Simulation summary

Q: What does DFT-LDA give for rhombohedral ZnAl4Sb4S (R3m, #160) (remark: doubtful: it includes the strain energy of another functional's geometry)?
A: The formation energy per atom is -0.3 eV atom⁻¹.

Q: What does PET-OMAD-S+D3(BJ) (machine-learned potential) give for triclinic C17H22B10 (P-1, #2)?
A: The volume is 9 Å³/atom.
When it is measured, the volume is 9.63 Å³/atom (293 K, diffraction).

Task: estimate the r²SCAN result for tetragonal LaLu5Ru4Ni2 (I4/mmm, #139).
Answer: volume 19 Å³/atom

Task: estimate the DD-RSH-CAM result for tetragonal ScGa2AlN4 (I-4, #82).
Answer: computed lowest direct bandgap 4.721 eV

Q: What does rVV10 give for Te4As3PSe2 (Cm)?
A: The volume is 28 Å³/atom.

Q: What does HSE give for orthorhombic K3BrI2 (Imm2, #44) (remark: doubtful: it includes the strain energy of another functional's geometry)?
A: The formation energy per atom is -1.7 eV atom⁻¹.

Q: What does WC give for tetragonal Ti2NiSi2 (P4/mbm, #127)?
A: The D(E) averaged from about 0.2 eV below to about 0.2 eV above EF is 0.590 states/eV per atom.

Q: What does DFT-LDA give for cubic Fe3Ge (Pm-3m, #221) (-1% uniaxial strain along [001])?
A: The volume is 11 Å³/atom.
In experiments on unstrained Fe3Ge (P63/mmc), the volume is 12.21 Å³/atom (diffraction).